[DFT-HSE06] AgPa(BO3)2 (space group R-3): calculated energy band gap = 4.14 eV
[DFT-r2SCAN] Sc3Ni2Si (space group Fd-3m): volume per atom = 16.1 Å^3/atom
[DFT-r2SCAN] Mg2Ga (space group P-62c, no. 190): calculated energy band gap = 0.00 eV
[DFT-r2SCAN] Cs4Ni2Co2O9 (space group P-3m1, no. 164): density = 4.21 g cm⁻³, energy relative to competing phases = 93 meV per atom, atomization energy per atom = 4.06 eV atom⁻¹
[DFT-r2SCAN] NaPt6Zn5 (space group I4/mmm, no. 139): magnetization M = 0.00 μB per atom
[DFT-r2SCAN] Li2CN2 (space group I4/mmm, no. 139): compression modulus = 53 GPa
[DFT-r2SCAN] CsAcHgTe3 (space group Cmcm): density = 6.14 g cm⁻³, energy relative to competing phases = -21 meV per atom, atomization energy per atom = 3.20 eV atom⁻¹
[DFT-PBE] SmCu2Ge2 (space group I4/mmm, no. 139): compression modulus = 99 GPa
[an independent-particle absorption spectrum (r2SCAN+U, shifted to HSE06's gap)] KCuMn2O6 (space group C2/m, no. 12), gap: HSE06, wavelength: 589, thickness: 500: V-number = 7.2
[r2SCAN+rVV10] NiC6Bi2 (space group R-3m, no. 166): density = 6.39 g cm⁻³, energy relative to competing phases = 67 meV per atom, atomization energy per atom = 6.19 eV atom⁻¹, N(E_F) = 0.14 per eV per atom
[DFT-r2SCAN] LaPtAu (space group F-43m, no. 216): volume per atom = 27.7 Å^3/atom
[DFT-PBEsol] PdPb2 (space group I4/mcm, no. 140): magnetization M = 0.00 μB per atom
[r2SCAN+U] AcTiO3 (space group R-3m, no. 166): magnetization M = 0.00 μB per atom
[DFT-r2SCAN] NaTmYb2O4 (space group Cmmm): heat of formation = -3.14 eV atom⁻¹
[r2SCAN+rVV10] LaAuO2(SeO4) (space group C2/m): volume per atom = 16.2 Å^3/atom
[DFT-r2SCAN] LuSc3S6 (space group C2/m, no. 12): magnetization M = 0.00 μB per atom
[DFT-PBE] FeTa2O6 (space group Fddd, no. 70): volume per atom = 13.0 Å^3/atom; vs measured: FeTa2O6 (P42/mnm): volume = 11.58 Å³/atom (diffraction)
[DFT-HSE06] LiHS (space group Ama2): magnetization M = 0.00 μB per atom
[DFT-HSE06] OsTe2 (space group Pnnm): calculated E_g (direct) = 1.58 eV
[DFT-PBE] NbPt2 (space group Cmcm, no. 63), no spin: calculated energy band gap = 0.00 eV
[DFT-r2SCAN] Rb5Cd2Tl11 (space group Amm2, no. 38): magnetization M = 0.00 μB per atom
[r2SCAN+U+rVV10] VOF2 (space group Cc, no. 9): heat of formation = -2.84 eV atom⁻¹
[DFT-HSE06] Bi2ThO4F2 (space group I4_1/amd, no. 141): calculated E_g (direct) = 3.50 eV
[DFT-r2SCAN] NaLi2Cl3 (space group P4_2/mnm, no. 136): calculated E_g (direct) = 6.06 eV
[DFT-r2SCAN] Mn2Ir2Al (space group P4/mmm, no. 123): max. atomic moment = 3.85 μB, magnetization = 0.02 T, magnitude of the spin polarisation P at the Fermi energy = 2 %, E(lowest non-FM order) − E(FM) = -195 meV per magnetic atom
[DFT-r2SCAN] Re3Tc (space group P6_3/mmc, no. 194), (10-10) face: γ_surf = 2.91 J/m²
[DFT-r2SCAN] YCoB2 (space group Pnma, no. 62), no spin: density = 6.18 g cm⁻³, atomization energy per atom = 5.79 eV atom⁻¹, N(E_F) = 0.224 per eV per atom
[DFT-HSE06] As2Te2Se (space group Cm): calculated energy band gap = 1.61 eV; vs measured: As2Te2Se (amorphous): optical gap = 0.83 eV (298 K, photon energy where absorption coefficient is about 8 cm-1, optical transmission)
[DFT-r2SCAN] SrCa2TeO6 (space group P-1, no. 2): heat of formation = -2.61 eV atom⁻¹
[DFT-r2SCAN] Na2MoO4 (space group I-42d): calculated energy band gap = 4.86 eV; vs measured: Na2MoO4 (Fd-3m): optical gap = 4.57 eV (absorption edge from [F(R)hv]^2 plot, UV-Vis diffuse reflectance)
[DFT-r2SCAN] Na4GeS4 (space group P-421c): heat of formation = -1.14 eV atom⁻¹
[DFT-r2SCAN] Na2IrO3 (space group Immm): heat of formation = -1.26 eV atom⁻¹